{"compound": "Al2CaB2O7", "space_group": "R32", "system": "pressure: 2 GPa", "method": "TPSS", "volume [Å³ per atom]": 13.1}
{"compound": "aluminium nitride", "space_group": "R3m", "system": "pressure: 7.5 GPa", "method": "MEAM (force field)", "volume [Å³ per atom]": 10.1, "lab value": "AlN (P63mc) at ambient pressure: volume 10.43 Å³/atom (diffraction)"}
{"compound": "MoGe", "space_group": "P213", "method": "r2SCAN-L", "volume [Å³ per atom]": 15.5}
{"compound": "MgGeAsP", "space_group": "I212121", "method": "PET-OMAD-S (machine-learned potential)", "volume [Å³ per atom]": 23.2}
{"compound": "Al6P2AsSb3", "space_group": "P3m1", "method": "r2SCAN+rVV10", "volume [Å³ per atom]": 25.0}
{"compound": "Ni4PdCo", "space_group": "Cmmm", "method": "EAM (force field)", "volume [Å³ per atom]": 11.7}
{"compound": "RhCu2Ir2", "space_group": "C2/m", "method": "PET-OMat-S (machine-learned potential)", "volume [Å³ per atom]": 13.6}
{"compound": "ordered SbGaS2.5Se0.5", "space_group": "C2", "method": "DFT-LDA", "volume [Å³ per atom]": 23.7}
{"compound": "zirconium trisulphide", "space_group": "P21/m", "method": "MACE-MPA-0+D3(BJ) (machine-learned potential)", "volume [Å³ per atom]": 20.7}
{"compound": "Hf3Si2", "space_group": "P4/mbm", "method": "OFR2", "volume [Å³ per atom]": 17.6}
{"compound": "SnGe5Pb2", "space_group": "R3m", "method": "PET-MAD-S 1.6 (machine-learned potential)", "volume [Å³ per atom]": 28.8}
{"compound": "ordered Ga0.6Al0.4As0.2Sb0.8", "space_group": "Imm2", "method": "PET-OMat-S (machine-learned potential)", "volume [Å³ per atom]": 28.8}
{"compound": "AgY", "space_group": "Pm-3m", "method": "HSE", "volume [Å³ per atom]": 24.2, "lab value": "volume 23.52 Å³/atom (diffraction)"}
{"compound": "HgCsRbTe", "space_group": "F-43m", "method": "HSE", "volume [Å³ per atom]": 44.0}
{"compound": "SnScBa", "space_group": "P4/nmm", "method": "DFT-LDA", "volume [Å³ per atom]": 31.6}
{"compound": "GaNi2Pd", "space_group": "P4/mmm", "method": "HSE", "remark": "doubtful: it relaxed to a cell whose proportions differ from the given one's by over 8%", "volume [Å³ per atom]": 12.9}
{"compound": "PdTeSe", "space_group": "P21/c", "method": "r2SCAN+rVV10", "volume [Å³ per atom]": 22.7}
{"compound": "AlIr2ZrY", "space_group": "I-4m2", "system": "ε_[001] = +2.4%, uniaxial", "method": "vdW-DF-cx", "volume [Å³ per atom]": 19.7}
{"compound": "ZnCo", "space_group": "Pm-3m", "method": "optPBE-vdW", "volume [Å³ per atom]": 12.1}
{"compound": "Y2MgS3", "space_group": "P-3m1", "method": "TM", "volume [Å³ per atom]": 19.8}
{"compound": "CaHN", "space_group": "Pnma", "method": "r2SCAN+D4", "volume [Å³ per atom]": 11.2}
{"compound": "PdW4", "space_group": "Fmmm", "method": "r²SCAN", "volume [Å³ per atom]": 15.6}
{"compound": "L11 CuPt", "system": "+4.5% equibiaxial strain in (11-20)", "method": "r²SCAN", "volume [Å³ per atom]": 14.4}
{"compound": "ordered In0.8Al0.2Sb0.6P0.4", "space_group": "Cm", "method": "DFT-LDA", "volume [Å³ per atom]": 28.9}